Formula  Space group  Theory  Volume per atom [A^3/atom]  experiment
half-Heusler CoSnTa  -  PBEsol  17.0  -
Cr3Os2S8W3  P1, no. 1  MACE-MPA-0 (machine-learned potential)  14.9  -
MoPd8  I4/mmm, no. 139  MACE-MPA-0 (machine-learned potential)  15.4  -
C2FKO6Pb2  P6_3/mmc, no. 194  r2SCAN+rVV10  13.8  volume 14.12 Å³/atom (296 K, diffraction)
Y3Ag2Al  P-3m1  PET-OMat-S (machine-learned potential)  24.1  -
Ga3O6Ti  R3, no. 146  MACE-MPA-0 (machine-learned potential)  10.3  -
Au2CaGaGe  P4/nmm, no. 129  PET-OMAD-S (machine-learned potential)  19.9  -
MoW3Pt8  C2/m  EAM (force field)  15.9  -
InLa2Rh2  P4/mbm, no. 127  r2SCAN  23.4  -
Cl5Cs2Ni  I4mm, no. 107  r2SCAN  33.2  -
F2Li5NaTe2  I4/mmm, no. 139  PBEsol  15.6  -
Ag5Al4Co6Rh  Fmm2, no. 42  PET-OMat-S (machine-learned potential)  14.0  -
Ga2Hf2Ti  P4/mbm, no. 127  PBEsol  17.9  -
Lu2O3  R-3c, no. 167  HSE06  13.7  Lu2O3 (I213): volume 14.02 Å³/atom (diffraction)
Ba2CaO4Sr  P4/mmm, no. 123  HSE06  18.6  -
Ga6InN4Sb3  Cm, no. 8  PBEsol  18.1  -
In2GaTe3  C2/m  r2SCAN  28.7  -
MgRu2Sn2  P4/mbm, no. 127  PBEsol  17.6  -
N2SSe2Y4  C2/m, no. 12  r2SCAN  22.3  -
Ge4Hf3Mo2Zr  Amm2, no. 38  PET-OMat-S (machine-learned potential)  17.7  -
CaZrO3  Cmcm  SevenNet-l3i5 (machine-learned potential)  13.0  CaZrO3 (Pm-3m): volume 12.99 Å³/atom (diffraction)
Ag2Se2SnTe  Cmc2_1, no. 36  PBEsol  28.7  -
CuRbS2Zn  Cmme, no. 67  PBEsol  22.4  -
La2O6ScY  R3, no. 146  MACE-MPA-0 (machine-learned potential)  15.4  -
beta-CN2Sr  R-3m, no. 166  HSE06  17.2  volume 17.12 Å³/atom (293 K, diffraction)
Sb4Se3TeTi4  C2, no. 5  PBEsol  20.9  -
TiCl2  R3m  r2SCAN+D3(BJ)  19.0  -
Rh5SiZn4  P4/mmm, no. 123  r2SCAN  13.1  -
CNSiTi4  Cmc2_1, no. 36  HSE06  12.2  -
Pb2Ti4O9Cl2  C2/m  PBEsol  14.5  -
Mg6Bi2N  Fm-3m  r2SCAN  20.3  -
AuRu4Sc5  P4/mmm, no. 123  PET-MAD-S 1.6 (machine-learned potential)  16.9  -